Calculated properties

| Crystal | Space group | System | measured | Theory | Remark | Highest-frequency Γ mode without LO–TO splitting [1/cm] |
|---|---|---|---|---|---|---|
| zinc-blende BeS | F-43m | - | - | RPBE | without LO-TO splitting | 543 |
| rhombohedral ordered In<sub>0.5</sub>Ga<sub>0.5</sub>N | R-3m | pressurized to 16 GPa | - | optB88-vdW | without LO-TO splitting | 600 |
| zinc-blende GaAs | F-43m | +1% uniaxial strain along [111] | unstrained GaAs (F-43m): highest zone-centre phonon 269 cm⁻¹ (far-infrared ellipsometry) | MACE-MPA-0 (machine-learned potential) | without LO-TO splitting | 246 |
| trigonal Sn<sub>3</sub>N<sub>4</sub> | P31c | - | - | PET-MAD-S 1.6 (machine-learned potential) | without LO-TO splitting | 751 |
| trigonal ordered Sn<sub>0.25</sub>Si<sub>0.25</sub>Ge<sub>0.5</sub> | P3m1 | under biaxial strain of +1% in the (0001) plane | - | LDA | without LO-TO splitting | 352 |
| PtS<sub>2</sub> | - | 2D sheet, +1.2% in-plane biaxial strain | - | GFN1-xTB (tight binding) | without LO-TO splitting | 320 |
| anatase-type ZrO<sub>2</sub> | - | - | ZrO2 (monoclinic, P21/c): highest zone-centre phonon 753 cm⁻¹ (powder, Raman spectroscopy) | PET-OMAD-S (machine-learned potential) | without LO-TO splitting | 604 |
| trigonal PdNi<sub>2</sub> | P-3m1 | - | - | r²SCAN | without LO-TO splitting | 270 |
| rhombohedral InAlO<sub>3</sub> | R3m | - | - | AM05 | without LO-TO splitting | 649 |
| MoS<sub>2</sub> | - | 2D sheet, uniaxial ε = +1% along the shortest lattice translation | - | PBE | without LO-TO splitting | 457 |
| cubic Ta<sub>4</sub>GeC<sub>3</sub> | P-43m | - | - | MACE-MPA-0 (machine-learned potential) | without LO-TO splitting | 591 |
| ZnInAlO4 | Imma | - | - | MACE-MPA-0 (machine-learned potential) | without LO-TO splitting | 622 |